RbSrTiRuO₆ [F-43m, No. 216] | DFT (r2SCAN) | volume 12 Å³ per atom
TiVC₂ [Fd-3m, No. 227] | DFT (r2SCAN) | volume 9 Å³ per atom
FeVF₆ [R-3, No. 148] | r2SCAN+U | volume 12 Å³ per atom
CoBeSi [Imm2, No. 44] | DFT (r2SCAN) | volume 10 Å³ per atom
beta-TaON [P21/c] | DFT (r2SCAN) | volume 11 Å³ per atom [measured: volume = 10.76 Å³/atom (diffraction)]
Hf₂TcOs [P4/mmm, No. 123] | DFT (r2SCAN) | volume 17 Å³ per atom
manganous acid [Cm, No. 8] | r2SCAN+U | volume 8 Å³ per atom
RbMoRe2As3 [P21/m] | r2SCAN+rVV10 | volume 24 Å³ per atom
K2TcOF4 [P4/mmm] | DFT (r2SCAN) | volume 17 Å³ per atom
CaAu [Pm-3m, No. 221] | DFT (r2SCAN) | volume 23 Å³ per atom
Ag₂CoF₆ [Pc, No. 7] | DFT (r2SCAN) | volume 14 Å³ per atom
UO3 [Cmcm] | r2SCAN+rVV10 | volume 20 Å³ per atom [measured: UO3 (Pm-3m): volume = 18.06 Å³/atom (diffraction)]